First-principles data

crystal	symmetry	system	method	remark	result	measured
WRe<sub>4</sub>Al	F-43m	-	hybrid DFT (HSE06)	-	near-Fermi-level density of states (DOS, window half-width ≈ 0.2 eV) 0.694 states/eV per atom; elastic stiffness c11 371.0 GPa; elastic stiffness c12 273.7 GPa; elastic stiffness c44 -133.1 GPa	-
Pd<sub>3</sub>In<sub>7</sub>	Im-3m	-	mBEEF	doubtful	near-Fermi-level density of states (DOS, window half-width ≈ 0.4 eV) 0.269 states/eV per atom	-
LuHBrI	P-3m1	15% unlike-species pairs, P-3m1 ordering	vdW-DF	doubtful: it includes the strain energy of another functional's geometry	energy relative to the P-3m1 ordering with 10% unlike pairs 0.726 meV/atom	-
lanthanum diselenide (LaSe<sub>2</sub>)	P4/nmm	-	DFT (PBEsol)	-	mean atomic volume 24.8 Å³/atom	-
In<sub>5</sub>Ga<sub>2</sub>As<sub>7</sub>	R3m	-	MACE-MPA-0 (machine-learned potential)	-	elastic stiffness c44 19.53 GPa; Poisson's ratio (Hill) 0.317; Vickers hardness (empirical model) 3.312 GPa; longitudinal wave speed c<sub>L</sub> in a polycrystal 3.958 km s⁻¹; transverse acoustic velocity v<sub>T</sub> in polycrystalline form 2.049 km s⁻¹; θ<sub>D</sub> from elastic constants 224.6 K	-
MoAs2	Cmc21	+1% biaxial strain in the (001) plane	r²SCAN-L	-	computed energy gap 0.00 eV	unstrained MoAs2 (C2/m): band gap 0 eV (a metal, no gap)
C<sub>3</sub>Se<sub>8</sub>	P-1	at a pressure of 1 GPa	HSE06+D3(BJ)	-	computed energy gap 1.67 eV	-
Mg<sub>3</sub>Hg<sub>4</sub>Se<sub>2</sub>Te<sub>5</sub>	R3m	-0.8% [0001] uniaxial strain	hybrid DFT (HSE06)	-	mean atomic volume 32.4 Å³/atom	-
InGaAlSb<sub>3</sub>	P3m1	-	PET-MAD-S 1.6 (machine-learned potential)	without LO-TO splitting	highest-frequency Γ mode without LO–TO splitting 314 cm^-1	-
MgCd2HgTe4	P3m1	-	PET-OMat-S (machine-learned potential)	-	mean atomic volume 36.0 Å³/atom	-
V<sub>2</sub>W<sub>5</sub>	C2/m	-	DFT (LDA)	doubtful: it includes the strain energy of another functional's geometry	E<sub>f</sub> -0.08 eV atom⁻¹	-
Hf4GaS8	F-43m	-	hybrid DFT (HSE06)	without LO-TO splitting	highest-frequency Γ mode without LO–TO splitting 342 cm^-1	-
C4H9N5	C2/c	-0.5% biaxial strain in the (001) plane	rVV10	-	mean atomic volume 8.5 Å³/atom	unstrained C4H9N5 (C2/c): volume 8.69 Å³/atom (150 K, diffraction)
SrMnSn	P4/nmm	-	DFT (PBEsol)	-	mean atomic volume 26.3 Å³/atom	volume 28.01 Å³/atom (diffraction)
Mo<sub>2</sub>Pt<sub>3</sub>	P3m1	at a pressure of 12 GPa	MACE-MPA-0 (machine-learned potential)	-	mean atomic volume 14.8 Å³/atom	-
BaCrS<sub>2</sub>	P4/nmm	+3% (001) biaxial strain	hybrid DFT (HSE06)	-	largest on-site spin moment 3.565 Bohr magnetons	-
CuLi2InF6	R3	-	SevenNet-0 (machine-learned potential)	-	elastic stiffness c44 9.14 GPa; Poisson's ratio (Hill) 0.368; longitudinal wave speed c<sub>L</sub> in a polycrystal 3.892 km s⁻¹; transverse acoustic velocity v<sub>T</sub> in polycrystalline form 1.776 km s⁻¹; θ<sub>D</sub> from elastic constants 261.4 K	-
Ba<sub>2</sub>IrO<sub>4</sub>	I4/mmm	+2% (001) biaxial strain	DFT (r2SCAN)	-	mean atomic volume 15.8 Å³/atom	-
Na<sub>5</sub>CuN<sub>2</sub>	I4/mmm	-	DFT (PBEsol)	-	mean atomic volume 22.9 Å³/atom	-
pyrochlore bismuth iridate	-	+0.8% [111] uniaxial strain	DFT (PBEsol)	-	mean atomic volume 12.5 Å³/atom	-
Ca<sub>2</sub>CrAs<sub>3</sub>	P-1	-	GAM	doubtful: it relaxed to a cell whose proportions differ from the given one's by over 8%	mean atomic volume 24.2 Å³/atom	-
Ti<sub>5</sub>NbAl<sub>2</sub>C<sub>4</sub>	P3m1	-	PET-OMAD-S (machine-learned potential)	-	B<sub>0</sub> 155 GPa	-
La<sub>2</sub>Cu<sub>2</sub>O<sub>5</sub>	Pbam	under biaxial strain of +2.4% in the (001) plane, other dimensions fixed	BEEF-vdW	-	near-Fermi-level density of states (DOS, window half-width ≈ 0.4 eV) 0.253 states/eV per atom	-
AgVF<sub>6</sub>	R-3	-	RPA@r²SCAN	-	E<sub>f</sub> -2.25 eV atom⁻¹	-